Calculated properties

- TiSn2TaSe8 (space group C2/m, #12), neutral native Sn interstitial, 24-atom cell, from the pure elements: r²SCAN+D3(BJ) ΔE_f 0.9 eV
- Sc2Cu4Ga3Al (space group P-4m2, #115), Fe on the Al site, 1 in 4: r2SCAN a-axis lattice constant 3.863 Å, c-axis lattice parameter 10.46 Å, average distance from the dopant site to its 8 nearest neighbors 2.555 Å, change in cell volume per atom -0.419 %
- Cd2OSe (110) surface (space group Cmc21, #36), 7.2 Å film: r2SCAN average nearest-neighbor distance 2.241 Å, slab thickness between the outermost nuclei 7.148 Å, shortest interatomic distance 2.083 Å
- Sr2AgAuO4 (space group C2/m, #12): DD-r²SCANH calculated max. energy gap near E_F 2.959 eV, calculated gap between the highest occupied and lowest unoccupied levels 2.959 eV
- PbHg4Se5 (space group Imm2, #44): PET-MAD-S 1.6 (machine-learned potential) (remark: without LO-TO splitting) highest Γ-point phonon frequency 166 cm⁻¹
- Re3Fe3Ga2 (space group Pmmm, #47): r2SCAN a-axis lattice constant 3.174 Å, cell length b 4.103 Å, c-axis lattice parameter 8.308 Å, crystal density 13.29 g cm⁻³, average nearest-neighbor distance 2.592 Å, avg. distance from Ga to its 14 NNs 2.775 Å
- NbVMo8Si6 (space group C2), neutral Si vacancy (next to 8 Mo and 2 Si), 32-atom cell, from the pure elements: TM (remark: doubtful: it includes the strain energy of another functional's geometry) ΔE_f 2.9 eV
- Sc5PdGa4 (space group P4/mmm, #123): PET-OMAD-S (machine-learned potential) incompressibility 87 GPa
- TiFePd4 (space group Cmmm, #65), neutral missing Pd atom (site 1 of 2), 36-atom cell: PBEsol+DMFT largest screened d-shell local moment in the paramagnetic phase 2.507 Bohr magnetons, largest instantaneous d-shell magnetic moment 2.714 Bohr magnetons
- SrNiAl2 (space group R3m), (11-20) surface, 10.5 Å film: vdW-DF-cx calculated VBM–CBM gap 0.0 eV
- TaNi4P2 (space group P42/mnm, #136), neutral missing Ni atom, 28-atom cell: r2SCAN DOS within ~0.4 eV of E_F 0.625 states/eV per atom
- K2O (space group P42/mnm, #136): HSE06 volume per atom 26 A^3/atom [lab value: K2O (Fm-3m): volume 22.22 Å³/atom (diffraction)]
- Rh4BiP3S4 (space group R3): SCAN+rVV10 (remark: doubtful: it includes the strain energy of another functional's geometry) energy relative to the composition-weighted average of RhBiS and RhPS in their P213 forms 93.06 meV atom⁻¹
- Ti2MoCo (space group P4/mmm, #123): r2SCAN a-axis lattice constant 3.077 Å, c-axis lattice parameter 6.136 Å, crystal density 7.164 g cm⁻³, average nearest-neighbor distance 2.649 Å, avg. distance from Co to its 8 NNs 2.635 Å
- YLuW2N6 (space group C2/c): HSE06 energy relative to the composition-weighted average of YWN3 and LuWN3 in their C2/c forms 8.778 meV atom⁻¹
- Mo3SnS5Se3 (space group P3m1, #156), neutral antisite Se on the Mo sublattice (next to 6 S), 36-atom cell, from the pure elements: r²SCAN+rVV10 ΔE_f 5.1 eV
- GaAlSeS (space group P3m1, #156): PET-OMAD-S+D3(BJ) (machine-learned potential) incompressibility 41 GPa
- MgAl2O4 (space group Cmcm), P substituting for Mg, 1 in 10: evGW0@r²SCAN calculated max. energy gap near E_F 4.109 eV, calculated gap between the highest occupied and lowest unoccupied levels 4.109 eV
- Hf3S2Se2Te2 (space group C2, #5), 2D form, 1 layer: HSE12s ionization potential (IP) 5.9 eV
- LiLaGe2 (space group Pnma), Al substituting for Ge (4-fold site), 1 in 16: MACE-MPA-0 (machine-learned potential) substitutional energy 0.7 eV
- TlAuI6 (space group C2/m, #12): PBEsol speed of sound (shear waves, polycrystal) 0.959 km s⁻¹, Θ_D (elastic) 94.35 K
- Ni3AuZn2 (101) surface (space group P4/mmm, #123), 8.0 Å film: r2SCAN calculated VBM–CBM gap 0.0 eV
- NaHgPO4 (space group Cmcm), Si substituting for P, 1 in 4: HSE06 (remark: doubtful: it includes the strain energy of another functional's geometry) substitutional energy 2.1 eV
- Pd2AuZn3 (space group P4/mmm, #123): HSE06 incompressibility 136 GPa
- Ru4Rh (space group P-3m1, #164): rev-vdW-DF2 DOS within ~0.4 eV of E_F 0.937 states/eV per atom
- IrAl3 (space group Pnma, #62), Ge on the Al site (site 1 of 2), 1 in 24: MACE-MPA-0 (machine-learned potential) substitutional energy 0.8 eV
- Fe7Co2 (0001) surface (space group P-3m1, #164), 14.6 Å film: r2SCAN DOS within ~0.2 eV of E_F 0.511 states/eV per atom, spin polarisation in the vicinity of the Fermi level -50.12 %, largest local spin magnetic moment μ_spin 3.044 Bohr magnetons
- LiTaIrAl (space group F-43m, #216), neutral antisite Ta on the Li sublattice, 32-atom cell, from the pure elements: r2SCAN ΔE_f 2.3 eV
- Cs3PSeS2 (space group Cm): PBEsol energy relative to the composition-weighted average of Cs3PS3 and Cs3PSe3 in their R3m forms 1.790 meV atom⁻¹
- PdNiCuSn (space group I-4m2, #119), Ga on the Sn site, 1 in 8: r²SCAN+rVV10 DOS within ~0.4 eV of E_F 0.396 states/eV per atom
- 4H-Ag, Zn substitutional (site 2 of 2), 1 in 36: LDA DOS within ~0.4 eV of E_F 0.262 states/eV per atom
- Pt6Ag2Zn (space group Fmmm): r2SCAN volume per atom 15 A^3/atom